Calculations on a neutral copper vacancy (VCu) in CuGe (P63/mmc, hexagonal) (supercell size: 32 atoms, chemical potential limit: Ge-rich) with LDA (remark: doubtful: it includes the strain energy of another functional's geometry) yield a formation energy of 0.86 eV.
With r²SCAN, we obtain for the (11-20) face of Fe7Co (P-6m2, hexagonal) (4.9 Å thick) (remark: doubtful) a calculated band gap of 0.00 eV.
Measurements on LaYO3 (Pnma) find a = 6.086, b = 8.511, c = 5.89 Å (powder, diffraction, on the paper's own axes). With r²SCAN, we obtain for orthorhombic perovskite LaYO3 a lattice constant a of 6.089 Å, a lattice constant b of 8.527 Å and a lattice constant c of 5.884 Å.
Calculations on Ag substituting for Cd in CdInGaO4 (Cm) (1 in 4) with MGGAC (remark: doubtful: the run may have ended in a false, metastable or unconverged electronic or spin state) yield a net spin moment of the cell of 0.948 μB.
Calculations on the (010) face of MnIr5 (Cmmm, orthorhombic) (5.7 Å thick) with HSE06 yield a calculated band gap of 0.00 eV.
With HSE06, we obtain for a neutral Zn vacancy (site 1 of 2) in BaSrZn2 (R3m) (28-atom cell) a density of states within about 0.4 eV of the Fermi level of 0.833 states/eV per atom.
With rVV10, we obtain for Sc2PTe2 (R-3m, rhombohedral) an elastic constant C33 of 43.83 GPa, an elastic constant C44 of 16.25 GPa and a Poisson's ratio (Hill average) of 0.339.
Calculations on a neutral hafnium vacancy (VHf) in Hf2Mn3Ge (R-3m, rhombohedral) (supercell of 24 atoms) with TM (remark: doubtful: the cells may be in different spin or electronic states, so their differences needn't come from the stated change) yield a spin polarisation near the Fermi level of 17.22 %, a net spin moment of the cell of 6.38 μB and a largest spin moment on one atom of 1.045 μB.
Calculations on the (11-20) face of Ti2Nb2C3N (R-3m, rhombohedral) (4.6 Å thick) with r2SCAN+SOC (remark: doubtful: it includes the strain energy of another functional's geometry) yield a surface energy of 3.43 J/m2.
Calculations on Mg2Rh (Cmcm, orthorhombic) with r2SCAN+D3(BJ)-ATM yield a density of states within about 0.4 eV of the Fermi level of 0.281 states/eV per atom.
Calculations on ordered Sr0.5Ca0.5ZrO3 (Pmn21, orthorhombic) with MS0 yield an onset of strong absorption (10 per μm) of 4.863 eV, a reflectance at 589 nm of 12.64 %, a refractive index at 589 nm of 2.103, an extinction coefficient at 589 nm of 0.000, a refractive index at 193 nm of 2.429 and an extinction coefficient at 193 nm of 1.097.
Calculations on CuIn2PSe2 (I-4m2, tetragonal) with SevenNet-0 (machine-learned potential) yield a shear modulus (Hill average) of 21.00 GPa, a Young's modulus (Hill average) of 55.66 GPa, an elastic constant C11 of 86.82 GPa, an elastic constant C12 of 31.42 GPa, an elastic constant C13 of 42.21 GPa and an elastic constant C33 of 72.33 GPa.
With PET-OMat-S (machine-learned potential), we obtain for Pd3In (Pmmn, orthorhombic) a shear modulus (Hill average) of 35.87 GPa, a Young's modulus (Hill average) of 99.12 GPa, a Poisson's ratio (Hill average) of 0.382, a longitudinal speed of sound in a polycrystal of 4.138 km/s, a transverse speed of sound in a polycrystal of 1.811 km/s and an elastic Debye temperature of 239.3 K.
Calculations on a selenium-for-chlorine substitution (SeCl) in EuBi2O4Cl (P4/mmm, tetragonal) (1 in every 4 substituted) with r²SCAN (remark: doubtful: it includes the strain energy of another functional's geometry) yield a substitution energy of 2.82 eV.
With HSE06, we obtain for LaBiO2Se (P21/m, monoclinic) a shortest distance between two atoms of 2.260 Å.
Calculations on Nb substituting for Sb in Cu3SbS4 (Pmn21) (1 in 4) with HSEsol yield a density of states within about 0.4 eV of the Fermi level of 0.015 states/eV per atom.
With PBEsol, we obtain for a tellurium-for-antimony substitution (TeSb) (next to 4 Al) in ordered Ga0.25Al0.75Sb (Amm2, orthorhombic) (1 in every 16 substituted) a substitution energy of 0.37 eV.
With PBEsol, we obtain for a neutral Mo vacancy (next to 8 Mo) in NbW2Mo5 (I4/mmm) (32-atom cell, from the pure elements) a formation energy of 3.84 eV.
With r²SCAN, we obtain for MgYRh2SnSi (C2/m, monoclinic) a density of states within about 0.4 eV of the Fermi level of 0.434 states/eV per atom and an energy of mixing from MgYRh2Sn2 and MgYRh2Si2 in the P-3m1 structure of -15.33 meV/atom.
With SCAN, we obtain for the (001) face of RbO4I (I41/a, tetragonal) (9.7 Å thick) an ionization energy of 8.10 eV.
Calculations on a manganese-for-germanium substitution (MnGe) in beta-MoGe2 (I4/mmm, tetragonal) (25% Mn doping) with PBEsol yield a density of states within about 0.4 eV of the Fermi level of 0.600 states/eV per atom, a spin polarisation near the Fermi level of 42.79 %, a net spin moment of the cell of 3.053 μB and a largest spin moment on one atom of 3.048 μB.
With optB88-vdW, we obtain for the (001) face of TaPd2 (I4/mmm, tetragonal) (8.4 Å thick) a work function of 5.17 eV.
Calculations on Ca substituting for Nb (12-fold site) in Nb5Se4 (I4/m) (1 in 15) with r²SCAN yield a density of states within about 0.4 eV of the Fermi level of 0.510 states/eV per atom.
Calculations on Ti4Cu2O (Fd-3m, cubic) with r2SCAN+rVV10 yield a density of states within about 0.4 eV of the Fermi level of 0.624 states/eV per atom, a spin polarisation near the Fermi level of -20.98 % and a largest spin moment on one atom of 0.412 μB.